DFT results

r2SCAN meta-GGA run on TiO2(B) (C2/m) finished: cell volume per atom = 12 Å3/atom; vs lab value: TiO2 (P42/mnm): volume 10.40 Å³/atom (diffraction)
HSE06+D3 run on C₇H₁₆F₃NO₃S (P1̄, triclinic), at p = 0.5 GPa finished: cell volume per atom = 9 Å3/atom; vs lab value: C7H16F3NO3S (P-1) at ambient pressure: volume 10.01 Å³/atom (173 K, diffraction)
rVV10 run on gamma-PdCl2 (P21/c) finished: cell volume per atom = 23 Å3/atom; vs lab value: PdCl2 (Pnnm): volume 23.33 Å³/atom (diffraction)
DFT (PBEsol) run on Ir₁₀TaV (Imm2, orthorhombic), +3.6% biaxial strain parallel to (001) finished: cell volume per atom = 15 Å3/atom
DFT (PBEsol) run on ordered HgSnAs₀.₅Sb₁.₅ (P1, triclinic) finished: cell volume per atom = 33 Å3/atom
Stillinger-Weber (force field) run on ordered Hg₀.₆Zn₀.₄Se (Cm, monoclinic) finished: cell volume per atom = 26 Å3/atom
WC run on AgCu (P4/mmm, tetragonal) finished: cell volume per atom = 14 Å3/atom
DFT (PBEsol) run on AuMgPd₂ (P4₂/mmc, tetragonal) finished: cell volume per atom = 16 Å3/atom